DFT results

Task: estimate the GGA-PBEsol result for InAlPSb (space group P3m1).
Answer: lattice parameter a 4.247 Å, unit-cell parameter c 6.966 Å, density 4.494 g/cm³, mean nearest-neighbour distance 2.491 Å and mean bond length at the Al site for 4-fold coordination 2.569 Å

Task: estimate the GGA-PBEsol result for In₂CS (space group R3m, No. 160).
Answer: lattice parameter a 3.795 Å and unit-cell parameter c 19.82 Å

Q: What does GGA-PBEsol give for PdSeS (space group P2₁/c, No. 14)?
A: The lattice parameter a is 5.670 Å, the b-axis lattice constant is 7.677 Å, the unit-cell parameter c is 5.576 Å, the density is 5.951 g/cm³, the mean nearest-neighbour distance is 2.278 Å and the β (conventional cell) is 90.63 deg.

Task: estimate the GGA-PBE result for NiCo₂SiGe (space group P6̄m2, No. 187).
Answer: lattice parameter a 3.790 Å, unit-cell parameter c 4.981 Å, density 7.431 g/cm³, mean nearest-neighbour distance 2.358 Å and shortest interatomic distance 2.188 Å

Task: estimate the GGA-PBEsol result for Zn replacing Si (next to 2 Co and 2 Ni) in CoNi₂Si₆ (cobalt nickel silicide) (space group Immm, No. 71) (1-in-24 replacement).
Answer: lattice parameter a 3.781 Å, b-axis lattice constant 5.360 Å, unit-cell parameter c 11.35 Å, average of the 4 shortest interatomic distances from the doping site 2.419 Å and relative variation of the volume per atom 0.445 %

Q: What does GGA-PBE give for TaW₂ intermetallic (space group Fmmm, No. 69)?
A: The lattice parameter a is 3.213 Å, the b-axis lattice constant is 4.579 Å, the unit-cell parameter c is 13.62 Å, the density is 18.18 g/cm³, the mean nearest-neighbour distance is 2.751 Å and the shortest interatomic distance is 2.729 Å.

Q: What does GGA-PBEsol give for W replacing P in Li₂TaPO₆ (space group R3, No. 146) (1-in-4 replacement)?
A: The lattice parameter a is 4.967 Å, the unit-cell parameter c is 12.99 Å, the average of the 6 shortest interatomic distances from the doping site is 1.912 Å and the relative variation of the volume per atom is 4.224 %.

Q: What does r²SCAN give for Sb replacing Ge (site 1 of 2) in GeSi₅ (space group Cm, No. 8) (with 25% antimony)?
A: The lattice parameter a is 10.79 Å, the b-axis lattice constant is 3.945 Å, the unit-cell parameter c is 12.64 Å, the average of the 4 shortest interatomic distances from the doping site is 2.581 Å and the relative variation of the volume per atom is 1.778 %.

Q: What does GGA-PBEsol give for GaAlO3 (space group R32)?
A: The lattice parameter a is 4.896 Å, the unit-cell parameter c is 13.23 Å, the density is 5.246 g/cm³, the mean nearest-neighbour distance is 1.898 Å and the mean bond length at the Ga site for 6-fold coordination is 1.999 Å.

Q: What does GGA-PBE give for Li₂AgAl₃O₆ (lithium silver aluminum oxide) (space group C2/m, No. 12)?
A: The lattice parameter a is 10.66 Å, the b-axis lattice constant is 2.874 Å and the unit-cell parameter c is 8.524 Å.

Q: What does PBE+D3(BJ) give for PtSSe (space group P2₁/m, No. 11)?
A: The lattice parameter a is 4.744 Å, the b-axis lattice constant is 3.679 Å, the unit-cell parameter c is 6.366 Å, the density is 9.151 g/cm³, the mean nearest-neighbour distance is 2.437 Å and the β (conventional cell) is 90.25 deg.

Task: estimate the GGA-PBEsol result for a film with its surfaces parallel to the (100) planes of nickel monosilicide (with a thickness of about 8 Å).
Answer: lattice parameter a 3.354 Å, b-axis lattice constant 5.506 Å, mean nearest-neighbour distance 2.262 Å and thickness between the outermost atoms 6.670 Å

Task: estimate the GGA-PBEsol result for Sb replacing Te in Cd₃SSeTe (space group P3m1, No. 156) (1-in-4 replacement).
Answer: lattice parameter a 4.298 Å, unit-cell parameter c 10.80 Å, average of the 4 shortest interatomic distances from the doping site 2.743 Å and relative variation of the volume per atom -0.462 %

Q: What does GGA-PBE give for Al2PSb (space group P-4m2)?
A: The lattice parameter a is 4.140 Å and the unit-cell parameter c is 5.877 Å.

Q: What does GGA-PBEsol give for Ni replacing Al (site 1 of 2) in GaAlP₂ (gallium aluminum phosphide) (space group Cm, No. 8) (biaxially strained by +0.8% in the (001) plane ({311} in cubic notation), 12.5% replaced by nickel)?
A: The lattice parameter a is 12.89 Å, the b-axis lattice constant is 3.891 Å, the unit-cell parameter c is 6.578 Å, the average of the 4 shortest interatomic distances from the doping site is 2.220 Å and the relative variation of the volume per atom is -1.145 %.

Task: estimate the GGA-PBE result for Bi replacing Cd in defect chalcopyrite cadmium gallium selenide (1-in-5 replacement).
Answer: lattice parameter a 6.026 Å, unit-cell parameter c 10.73 Å, average of the 4 shortest interatomic distances from the doping site 2.885 Å and relative variation of the volume per atom 3.062 %

Task: estimate the GGA-PBE result for zinc-blende gallium bismuthide (space group F4̄3m, No. 216).
Answer: lattice parameter a 6.454 Å

Task: estimate the GGA-PBEsol result for hcp silver.
Answer: lattice parameter a 2.864 Å and unit-cell parameter c 4.702 Å
Experimentally, it has a = 2.93, c = 4.79 Å (diffraction).

Q: What does r2SCAN+D3(BJ) give for Sb replacing Sn in TiSn₂S₆ (titanium tin sulfide) (space group P3̄m1, No. 164) (1-in-8 replacement)?
A: The lattice parameter a is 3.585 Å, the unit-cell parameter c is 17.62 Å, the average of the 6 shortest interatomic distances from the doping site is 2.590 Å and the relative variation of the volume per atom is 0.214 %.

Q: What does r²SCAN give for Ba replacing Sr in Sr₂TiFeO₆ (strontium titanium iron oxide) (space group Fm3̄m, No. 225) (1-in-8 replacement)?
A: The lattice parameter a is 7.768 Å, the average of the 12 shortest interatomic distances from the doping site is 2.785 Å and the relative variation of the volume per atom is 0.997 %.

Q: What does GGA-PBEsol give for F replacing N (next to 2 Hf and 4 Zr) in HfZr₅N₆ (hafnium zirconium nitride) (space group C2/m, No. 12) (with 16.7% fluorine)?
A: The lattice parameter a is 16.69 Å, the b-axis lattice constant is 3.228 Å, the unit-cell parameter c is 5.682 Å, the average of the 6 shortest interatomic distances from the doping site is 2.441 Å and the relative variation of the volume per atom is 2.877 %.

Task: estimate the GGA-PBEsol result for high-temperature clinoenstatite (magnesium metasilicate).
Answer: lattice parameter a 10.09 Å, b-axis lattice constant 8.729 Å, unit-cell parameter c 5.321 Å, density 3.080 g/cm³, mean nearest-neighbour distance 1.703 Å and β (conventional cell) 112.5 deg
Experiment gives MgSiO3 (enstatite, Pbca) a density of 3.19 g/cm³ (initial density before shock).

Q: What does GGA-PBEsol give for Si replacing Al (site 1 of 2) in InAlN₂ (indium aluminum nitride) (space group P3m1, No. 156) (with 12.5% silicon)?
A: The lattice parameter a is 3.295 Å, the unit-cell parameter c is 10.90 Å, the average of the 4 shortest interatomic distances from the doping site is 1.829 Å and the relative variation of the volume per atom is -0.445 %.

Q: What does GGA-PBEsol give for NaCl-type aluminum arsenide?
A: The lattice parameter a is 5.254 Å, the density is 4.667 g/cm³, the mean nearest-neighbour distance is 2.627 Å and the shortest interatomic distance is 2.627 Å.
Experiment gives AlAs (zincblende, F-43m) a density of 3.7 g/cm³ (298 K).

Q: What does GGA-PBEsol give for ZrHfO4 (space group P-4m2) (under +1% of biaxial strain in the (001) plane)?
A: The lattice parameter a is 3.605 Å and the unit-cell parameter c is 5.134 Å.

Task: estimate the r²SCAN result for chalcopyrite cadmium silicon arsenide.
Answer: lattice parameter a 5.920 Å, unit-cell parameter c 10.94 Å, density 5.029 g/cm³, mean nearest-neighbour distance 2.437 Å and mean bond length at the Cd site for 4-fold coordination 2.650 Å
As measured, it has a = 5.884, c = 10.882 Å (chalcopyrite, 298 K) and a density of 5.12 g/cm³ (chalcopyrite, from lattice constants).

Task: estimate the GGA-PBEsol result for C substituting for P in CuAu-ordered Ga2PAs (space group P-4m2) (1 in 8).
Answer: lattice parameter a 3.877 Å, unit-cell parameter c 5.504 Å, average of the 4 shortest interatomic distances from the doping site 2.019 Å and relative variation of the volume per atom -3.102 %

Task: estimate the PBE+D3(BJ) result for I replacing S (3-fold site) in antimony trisulfide (space group R3̄m, No. 166) (1-in-21 replacement).
Answer: lattice parameter a 3.949 Å, unit-cell parameter c 27.38 Å, average of the 3 shortest interatomic distances from the doping site 3.137 Å and relative variation of the volume per atom 4.303 %

Q: What does PBE+D3(BJ) give for WMoSe₄ (tungsten molybdenum selenide) (space group P1̄, No. 2)?
A: The lattice parameter a is 3.278 Å, the b-axis lattice constant is 5.678 Å and the unit-cell parameter c is 13.16 Å.

Q: What does GGA-PBEsol give for ZrHf2O6 (space group C222)?
A: The lattice parameter a is 6.163 Å, the b-axis lattice constant is 10.68 Å, the unit-cell parameter c is 6.769 Å, the density is 4.055 g/cm³, the mean nearest-neighbour distance is 1.947 Å and the mean bond length at the Zr site for 4-fold coordination is 1.946 Å.

Q: What does GGA-PBE give for Hf₂TiN₃ (hafnium titanium nitride) (space group P2/m, No. 10)?
A: The lattice parameter a is 5.463 Å, the b-axis lattice constant is 3.156 Å and the unit-cell parameter c is 7.707 Å.

Task: estimate the GGA-PBE result for NaI3O8 (space group P-4).
Answer: lattice parameter a 8.291 Å, unit-cell parameter c 6.005 Å, density 4.278 g/cm³, mean nearest-neighbour distance 1.899 Å and mean bond length at the Na site for 4-fold coordination 2.425 Å